Calculated properties

Within PBEsol, TaV4N5 [No. 166] (under 8 GPa pressure) is found to have a density of states within about 0.2 eV of the Fermi energy of 0.710 states/eV per atom.

Within PBEsol, Re6CdGeC2 [P4/mmm] is found to have a volumetric mass density of 16.21 g/cm³, an average nearest-neighbour interatomic distance of 2.202 Å, an a-axis length of 4.081 Å, a lattice parameter c of 8.159 Å and an average distance from the Cd site to its 12 nearest neighbors of 2.918 Å.

Within MACE-MPA-0 (machine-learned potential), Pb2HfZrO6 [No. 123] is found to have a lowest optical phonon frequency at Γ (imaginary shown as negative) of -119.3 cm⁻¹.

Within PBEsol, Ba2FeNbO6 [No. 123] (remark: not the ground state) is found to have an enthalpy of formation of -2.60 eV/atom.

ordered Mo0.5W0.5N [No. 187] (ε_biax = +2% in the (0001) plane) was studied in PBEsol, where its a-axis length equals 2.906 Å, its lattice parameter c equals 11.27 Å, its volumetric mass density equals 12.41 g/cm³, its average nearest-neighbour interatomic distance equals 2.169 Å, its minimum distance from W to its nearest neighbors equals 2.154 Å and its distance from W to its farthest first-shell neighbor equals 2.197 Å.

Within PBE, Nb2SiN [No. 123] (strained +0.75% in shear between [110] and [001]) is found to have a density of states within about 0.2 eV of the Fermi energy of 0.617 states/eV per atom, an average electron speed at the Fermi level of 5.448 10⁵ m/s, an elastic strain energy of 0.160 meV/atom and a shear stress of 0.494 GPa.

In5PAs2Sb2 [No. 44] ((001) plane strained biaxially by +3%, remaining dimensions unchanged) was studied in MACE-MPA-0+D3(BJ) (machine-learned potential), where its elastic strain energy equals 17.55 meV/atom and its mean in-plane stress σ∥ (positive = tensile) equals 2.908 GPa.

Within PBE, MgCdSSe [Pmm2] is found to have a volumetric mass density of 3.900 g/cm³, an average nearest-neighbour interatomic distance of 2.535 Å, an a-axis length of 4.212 Å, a b lattice parameter of 4.230 Å, a lattice parameter c of 5.920 Å and an average distance from the Cd site to its 4 nearest neighbors of 2.623 Å.

Within PET-OMAD-S+D3(BJ) (machine-learned potential), InGaAl2Sb4 [P-4m2] (+2% uniaxial strain along [110], other dimensions held) is found to have an elastic strain energy of 2.647 meV/atom and a uniaxial stress σ (positive in tension) of 1.442 GPa.

A two-dimensional structure of AuGaSSe (keeping the InGaSSe lattice) was studied in PBEsol+D3(BJ), where its density of states within about 0.2 eV of the Fermi energy equals 0.595 states/eV per atom.

Within RPBE, TaW [Pm-3m] (remark: doubtful: it includes the strain energy of another functional's geometry) is found to have a structural energy difference relative to the P2/m form of -46.92 meV/atom.

TiAs [No. 225] (ε_biax = -4.5% in the (001) plane) was studied in optB88-vdW, where its average volume per atom equals 16.3 Å³/atom.

Within PET-MAD-S 1.6 (machine-learned potential), Nb2HfN3 [No. 12] is found to have an average volume per atom of 11.1 Å³/atom.

PbSiO3 [No. 221] (ε_biax = -1.6% in the (111) plane) was studied in PBE, where its lowest optical phonon frequency at Γ (imaginary shown as negative) equals 130.7 cm⁻¹, its mean clamped-ion dielectric constant equals 5.912, its direction-averaged n(0) equals 2.431 and its Δn (ne − no) equals -0.001. In experiments on unstrained PbSiO3 (alamosite, P2/c), the size of the birefringence is 0.021 (single crystal, at 589 nm). In experiments on unstrained PbSiO3 (monoclinic), the refractive index is 1.961 (at 589 nm, anisotropic crystal).

hexagonal Na3Bi [No. 194] was studied in PET-OMat-S (machine-learned potential), where its average volume per atom equals 31.9 Å³/atom.

Cs2ZrBr3I3 [No. 160] was studied in r2SCAN, where its a-axis length equals 8.161 Å, its lattice parameter c equals 19.66 Å, its volumetric mass density equals 4.294 g/cm³ and its average nearest-neighbour interatomic distance equals 3.025 Å.

GaP [No. 166] was studied in GFN1-xTB (tight binding), where its Voigt–Reuss–Hill shear modulus equals 33.52 GPa, its isotropic Young's modulus in the Voigt–Reuss–Hill (VRH) scheme equals 84.64 GPa, its total energy per atom referenced to the zinc-blende (B3) structure equals 151.1 meV/atom, its Poisson's ratio from the Hill-averaged bulk and shear moduli equals 0.262, its Vickers hardness (empirical model) equals 5.062 GPa and its speed of sound (longitudinal, polycrystalline) equals 5.415 km/s. In the lab, GaP (F-43m) shows a shear modulus of 56.5 GPa, a Young's modulus of 140 GPa, a Vickers hardness of 9.4 GPa (50 g load) and a longitudinal speed of sound of 6.32 km/s (298 K). In the lab, GaP (zincblende, F-43m) shows a Poisson's ratio of 0.307.

Within r2SCAN, Zn2SSe [P3m1] (+1% biaxial strain in the (0001) plane, other dimensions held) (remark: without LO-TO splitting) is found to have a highest optical phonon frequency at Γ of 295 cm⁻¹.

Within PBEsol, NiAl2 [No. 164] is found to have a density of states within about 0.2 eV of the Fermi energy of 0.385 states/eV per atom and an average electron speed at the Fermi level of 6.346 10⁵ m/s.

chalcopyrite CuInSe2 [No. 122] (under 1 GPa pressure) was studied in SevenNet-l3i5 (machine-learned potential) (remark: without LO-TO splitting), where its highest optical phonon frequency at Γ equals 210 cm⁻¹. As measured, CuInSe2 (I-42d) at ambient pressure has a highest zone-centre phonon of 212 cm⁻¹ (unpolarised far-infrared reflectivity).

InScO3 [No. 194] (under 3 GPa pressure) was studied in PBEsol, where its lowest optical phonon frequency at Γ (imaginary shown as negative) equals 69.32 cm⁻¹.

Within SevenNet-l3i5 (machine-learned potential), ordered PtGe0.25Si0.75 [No. 31] (ε_biax = +2.4% in the (010) plane) is found to have an average volume per atom of 16.1 Å³/atom.

HfVNb2N4 [Pmm2] (on the lattice of HfTiNb2N4) was studied in PBEsol, where its density of states within about 0.2 eV of the Fermi energy equals 0.416 states/eV per atom.

LiLa2ZnTl2 [No. 187] was studied in WC, where its density of states within about 0.2 eV of the Fermi energy equals 1.129 states/eV per atom.

Within PBEsol, Al4As3P [P-43m] is found to have a lowest optical phonon frequency at Γ (imaginary shown as negative) of 94.34 cm⁻¹ and a Δn (ne − no) of 0.000.

Within PET-OMat-S (machine-learned potential), MnFe2Ni3 [No. 47] (ε_biax = +1.5% in the (100) plane) is found to have an average volume per atom of 11.7 Å³/atom.

Within PBEsol, Fe3Co2Pt [P2/m] is found to have a density of states within about 0.2 eV of the Fermi energy of 0.758 states/eV per atom, a spin polarisation in the vicinity of the Fermi level of -51.17 % and a max. atomic spin moment ms of 2.716 Bohr magnetons.

Within PBEsol, CrTaN2 [Cm] (on the lattice of CrMoN2) is found to have a net magnetic moment μ of 0.08 μB/atom.

Within PBE, M'-YTaO4 [No. 13] ((001) plane strained biaxially by -2.25%, remaining dimensions unchanged) is found to have a mh* (harmonic average over directions) of 1.843 m_0, an elastic strain energy of 13.99 meV/atom and a mean in-plane stress σ∥ (positive = tensile) of -8.408 GPa.

Lu2AgTl [No. 225] (under 1.5 GPa pressure) was studied in PBEsol (remark: without LO-TO splitting), where its highest optical phonon frequency at Γ equals 108 cm⁻¹.

Within PBE+D3(BJ), AlCl3 [No. 12] (ε_biax = +2.4% in the (001) plane) is found to have an a-axis length of 6.084 Å, a b lattice parameter of 10.53 Å, a lattice parameter c of 6.173 Å, a volumetric mass density of 2.363 g/cm³, an average nearest-neighbour interatomic distance of 2.349 Å and a minimum distance from Cl to its nearest neighbors of 2.348 Å. Experimentally, AlCl3 (C2/m) has a = 5.914, b = 10.234, c = 6.148 Å (diffraction structure refinement, on the paper's own axes). Experimentally, unstrained AlCl3 (C2/m) has a density of 2.44 g/cm³ (288 to 298 K).

K2TaNbO6 [No. 99] was studied in PBEsol, where its enthalpy of formation equals -2.67 eV/atom.